Y3GeSe2 (105) surface in Immm, #71
functional: r²SCAN
work function: 2.9 eV

TiAlFeO5 in Cmc21, #36
functional: Meep, on r2SCAN+U with the gap of HSE06
wire-grid extinction ratio at 248 nm: 15.5 dB

In2IrLa5 in Pbam, #55
functional: r²SCAN
width of the hyperbolic range of photon energy: 0.00 eV
chroma C*: 9
lightness L*: 78
redness a*: -2
yellowness b*: 9
least plasma energy over polarisations: 2.03 eV

FeLi4SbTe2O12 in P1, #1
functional: HSE06
theoretical band gap: 3.4 eV

NbTa4B6 in Cmmm, #65
functional: r2SCAN, for the best-conducting or the mean polarisation
remark: above a zero of ε1 at 2.23 eV that is too damped to count
energy of the lowest plasmon for the best-conducting or the mean polarisation: 23.60 eV

CaSc2Te4 in P2/m
functional: r2SCAN+rVV10
lattice thermal conductivity in its best direction at 300 K by the Boltzmann equation in r2SCAN: 5.78 W/(m K)

HfOSe in P213
functional: r²SCAN
density: 9.28 g/cm³
energy above competing phases: 65 meV/atom
cohesive energy: 6.52 eV/atom

In2Te2S in R3m, #160
functional: r2SCAN+rVV10
volume: 31 Å³ per atom

BiAcLi in P-6m2, #187
functional: r2SCAN+rVV10
net magnetic moment: 0.3 μB per atom

TaSrF7 in P21/m, #11
functional: r2SCAN0
formation energy: -3.9 eV per atom

Mo5Ta6Ti in P4/mmm, #123
functional: r2SCAN+rVV10
formation energy: -0.1 eV per atom

ilmenite NaSbO3
functional: PBEsol, with HSE06's band energies
weighted hole mobility, the mobility times the density-of-states mass to the power 3/2: 53 cm²/(V s)
hole mobility in the basal plane, where the crystal is tetragonal, trigonal or hexagonal: 0.0 cm²/(V s)

Pd5GeSb in P4/mmm, #123
functional: r²SCAN
bulk modulus: 161 GPa

CrAl6Ca4O16 in I-4, #82
functional: HSE06
theoretical least direct gap: 4.26 eV

Pt3Y2Ge5 in Cmc21, #36
functional: isotropic Eliashberg theory in r2SCAN
superconducting temperature by isotropic Eliashberg theory: 0.6 K

InS in Pnnm, #58
functional: HSE06
theoretical band gap: 2.2 eV
experimental value: band gap = 2.11 eV (orthorhombic, single crystal, 10 K, optical absorption)

CdCu2GeTe2S2 in C2, #5
functional: r2SCAN+rVV10
volume: 24 Å³ per atom

InCd2CuSe4 in I-42m, #121
functional: r2SCAN+rVV10
theoretical band gap: 0.3 eV
experimental value: InCd2CuSe4 (alloy, F-43m): band gap = 1.05 eV

Fe2MgO4 in Fd-3m, #227
functional: r²SCAN
net magnetic moment: 0.0 μB per atom
experimental value: saturation moment per atom = 0.157 μB (spinel, 0 K)

MgSnN2 in Pna21, temperature: 300, grain: 20, mass of: Mg, mass: 65.4
functional: Boltzmann equation in the hybrid HSE06, with Mg's mass set to 65.4
share of the lattice thermal conductivity that is tunnelling between modes at 300 K by the Boltzmann equation in HSE06, with one element's mass changed: 0.38 %
share of the heat-carrying phonons' scattering that is by four-phonon collisions at 300 K by the Boltzmann equation in HSE06, with one element's mass changed: 3.1 %
free path beyond which half of the heat is carried at 300 K by the Boltzmann equation in HSE06, with one element's mass changed: 235.6 nm
lattice thermal conductivity along a at 300 K by the Boltzmann equation in HSE06, with one element's mass changed: 50.77 W/(m K)
lattice thermal conductivity along b at 300 K by the Boltzmann equation in HSE06, with one element's mass changed: 46.17 W/(m K)
lattice thermal conductivity along c at 300 K by the Boltzmann equation in HSE06, with one element's mass changed: 56.05 W/(m K)

wurtsalt ZrZnN2 in P3m1, #156, temperature: 300
functional: Boltzmann equation in PET-MAD, on a structure that the potential relaxed and DFT didn't
share of the lattice thermal conductivity that is tunnelling between modes at 300 K by the Boltzmann equation in a learned potential: 2.53 %
share of the heat-carrying phonons' scattering that is by four-phonon collisions at 300 K by the Boltzmann equation in a learned potential: 8.2 %
free path beyond which half of the heat is carried at 300 K by the Boltzmann equation in a learned potential: 19.3 nm
lattice thermal conductivity along a at 300 K by the Boltzmann equation in a learned potential: 8.99 W/(m K)
lattice thermal conductivity along b at 300 K by the Boltzmann equation in a learned potential: 8.99 W/(m K)
lattice thermal conductivity along c at 300 K by the Boltzmann equation in a learned potential: 7.89 W/(m K)

CdMg2S3 in Cmc21, #36
functional: HSE06
theoretical band gap: 3.7 eV

LaRhSe3 in Pnma
functional: r²SCAN
theoretical band gap: 0.4 eV

M'-type TaLuO4
functional: r²SCAN
lattice thermal conductivity along a at 300 K by the Boltzmann equation in r2SCAN: 5.57 W/(m K)
lattice thermal conductivity along b at 300 K by the Boltzmann equation in r2SCAN: 2.98 W/(m K)
lattice thermal conductivity along c at 300 K by the Boltzmann equation in r2SCAN: 5.83 W/(m K)
free path beyond which half of the heat is carried at 300 K by the Boltzmann equation in r2SCAN: 12.4 nm
mean lattice thermal conductivity with one isotope of each element at 300 K by the Boltzmann equation in r2SCAN: 4.82 W/(m K)
share of the heat-carrying phonons' scattering that is by four-phonon collisions at 300 K by the Boltzmann equation in r2SCAN: 8.0 %